{"formula": "MgNi2", "sg": "Fd-3m, no. 227", "case": "Mn substitutional on Ni, 1 in 16", "xc": "TM", "remark": "doubtful", "M_tot per cell [μB]": 3.65}
{"formula": "Ni8Sb (110)", "sg": "I4/mmm, no. 139", "case": "10.6 Å film", "xc": "HSE", "theoretical Eg [eV]": 0.00}
{"formula": "Y2ScZn", "sg": "P4mm, no. 99", "case": "neutral Sc-site vacancy, 32-atom cell", "xc": "HSE", "D(E) averaged from about 0.4 eV below to about 0.4 eV above EF [states/eV per atom]": 0.955}
{"formula": "VSnS4", "sg": "P21/c, no. 14", "xc": "HSE", "D(E) averaged from about 0.4 eV below to about 0.4 eV above EF [states/eV per atom]": 0.227, "spin polarization near the Fermi level [%]": 22.46, "highest spin magnetic moment among all atomic sites [μB]": 1.750}
{"formula": "AgBS2 (001)", "sg": "C2/c, no. 15", "case": "9.2 Å film", "xc": "GGA-PBEsol", "E_surf [J/m^2]": 0.40}
{"formula": "Sn5Ge11", "sg": "Cm, no. 8", "case": "In substitutional on Sn (site 1 of 5), 1 in 15", "xc": "HSE12", "D(E) averaged from about 0.4 eV below to about 0.4 eV above EF [states/eV per atom]": 0.052}
{"formula": "Co3RuNi4Si4", "sg": "Pm, no. 6", "xc": "r²SCAN", "D(E) averaged from about 0.4 eV below to about 0.4 eV above EF [states/eV per atom]": 0.465, "spin polarization near the Fermi level [%]": -32.21, "G_Hill [GPa]": 87.13, "Young's modulus E in the Hill approximation [GPa]": 229.4, "highest spin magnetic moment among all atomic sites [μB]": 1.300, "alloy formation enthalpy from the Pnma parent compounds CoNiSi and RuNiSi [meV/atom]": -14.27}
{"formula": "BaMg2FeH8 (10-10)", "sg": "P-3m1, no. 164", "case": "3.9 Å film", "xc": "HISS", "theoretical smallest valence-to-conduction band gap at the same k-point [eV]": 4.425}
{"formula": "SrCa2Ga2 (100)", "sg": "I4/mmm, no. 139", "case": "9.7 Å film", "xc": "r²SCAN", "D(E) averaged from about 0.2 eV below to about 0.2 eV above EF [states/eV per atom]": 0.751}
{"formula": "ScHf3Al8", "sg": "P3m1", "case": "Pb substituting for Al (site 3 of 4), 1 in 24", "xc": "r²SCAN", "D(E) averaged from about 0.4 eV below to about 0.4 eV above EF [states/eV per atom]": 0.367}
{"formula": "Cs2TiF6", "sg": "Fm-3m", "case": "(110) surface, 9.5 Å film", "xc": "HSE", "theoretical Eg [eV]": 7.09}
{"formula": "calciotantite (CaTa4O11)", "case": "Se substitutional on O (site 3 of 3), 1 in 22", "xc": "revPBE0", "theoretical largest Eg near the Fermi energy [eV]": 3.913, "theoretical E_gap (HOMO-LUMO) [eV]": 3.913, "lab value": "undoped CaTa4O11 (P6322): band gap = 4.5 eV (optical transmission)"}
{"formula": "CaLa3Fe4O12", "sg": "Pm, no. 6", "xc": "PBEsol+DMFT", "largest paramagnetic-state d-shell local moment at long times [μB]": 4.415, "largest unscreened (instantaneous) d-shell local moment [μB]": 4.482}
{"formula": "CaRu2O6 (11-20)", "sg": "P-31m, no. 162", "case": "7.8 Å film", "xc": "r2SCAN+D3(BJ)", "E_surf [J/m^2]": 1.08}
{"formula": "MnRhAsO", "sg": "P4/nmm", "case": "neutral Mn vacancy, 32-atom cell, from the pure elements", "xc": "HSE", "remark": "doubtful: it includes the strain energy of another functional's geometry", "formation energy [eV]": 1.52}
{"formula": "Mn2TiCrTe6", "sg": "R3", "xc": "SCAN+rVV10", "D(E) averaged from about 0.4 eV below to about 0.4 eV above EF [states/eV per atom]": 0.506, "spin polarization near the Fermi level [%]": 13.35, "highest spin magnetic moment among all atomic sites [μB]": 4.153}
{"formula": "In3Al3P2As4", "sg": "P3m1", "case": "neutral As-on-In antisite (site 2 of 3), 48-atom cell", "xc": "HSE", "average displacement of first-nearest-neighbor atoms away from the defect site [angstrom]": 0.016, "largest displacement of a host atom [angstrom]": 0.138}
{"formula": "Y2AuZn (110)", "sg": "Fm-3m, no. 225", "case": "5.0 Å film", "xc": "GGA-PBEsol", "D(E) averaged from about 0.2 eV below to about 0.2 eV above EF [states/eV per atom]": 1.064}
{"formula": "Pt3B", "sg": "P2221, no. 17", "case": "Ga substitutional on B, 1 in 8", "xc": "vdW-DF2", "D(E) averaged from about 0.4 eV below to about 0.4 eV above EF [states/eV per atom]": 0.490}
{"formula": "Tl3NbS4", "sg": "I-43m, no. 217", "case": "Hg substitutional on Tl, 8.33% Hg", "xc": "LDA", "remark": "doubtful", "M_tot per cell [μB]": 0.000, "highest spin magnetic moment among all atomic sites [μB]": 0.000}
{"formula": "CaNiPN", "sg": "P4/nmm", "xc": "PET-OMat-S (machine-learned potential)", "frequency of the lowest Γ-point optical mode (negative values denote imaginary frequencies) [1/cm]": 152.7}
{"formula": "In3Al2P5", "sg": "I-4m2, no. 119", "xc": "HSE", "unit cell dimension a [angstrom]": 5.716, "b [angstrom]": 5.716, "c lattice constant [angstrom]": 28.68, "D_calc [g/cm^3]": 3.922, "mean NN distance [angstrom]": 2.463, "average nearest-neighbor distance around Al (CN = 4) [angstrom]": 2.400}
{"formula": "HfZrSi2", "sg": "P4/mmm", "case": "(110) surface, 13.3 Å film", "xc": "optB88-vdW", "remark": "doubtful: it includes the strain energy of another functional's geometry", "E_surf [J/m^2]": 1.22}
{"formula": "RhSbSe4", "sg": "C2/m, no. 12", "case": "nanosheet, 3 layers", "xc": "r2SCAN+D3(BJ)", "ionization energy [eV]": 5.68}
{"formula": "NbV2C", "sg": "Cmcm, no. 63", "xc": "GGA-PBEsol", "remark": "without LO-TO splitting", "top zone-centre optical mode [1/cm]": 574}
{"formula": "Mn2Sn3O8", "sg": "C2/m", "xc": "HSE", "total magnetic moment per atom [Bohr magnetons per atom]": 0.77}
{"formula": "Sc2Ga3AlN6 (100)", "sg": "C2/m, no. 12", "case": "13.6 Å film", "xc": "r2SCAN+SOC", "theoretical Eg [eV]": 1.39}
{"formula": "Rb2CdGe", "sg": "Cmcm", "xc": "M05", "theoretical largest Eg near the Fermi energy [eV]": 1.496, "theoretical E_gap (HOMO-LUMO) [eV]": 1.496}
{"formula": "β-iron(II) sulphate", "case": "Li substitutional on Fe, 1 in 8", "xc": "r²SCAN", "unit cell dimension a [angstrom]": 8.707, "b [angstrom]": 6.674, "c lattice constant [angstrom]": 4.793, "mean distance between the dopant and its 6 nearest neighbours [angstrom]": 2.157, "ΔV/V (per-atom volumes) [%]": -1.749}
{"formula": "Mg3Cd3Se2Te4", "sg": "P3m1, no. 156", "xc": "HSE", "theoretical largest Eg near the Fermi energy [eV]": 1.745, "theoretical E_gap (HOMO-LUMO) [eV]": 1.745}
{"formula": "TaPdZn2 (110)", "sg": "P4/mmm, no. 123", "case": "10.1 Å film", "xc": "GGA-PBEsol", "electron work function [eV]": 4.57}
{"formula": "ScTaFe4", "sg": "F-43m", "case": "neutral Ta-on-Sc antisite, 24-atom cell, from the pure elements", "xc": "PET-OMat-S (machine-learned potential)", "formation energy [eV]": 0.14}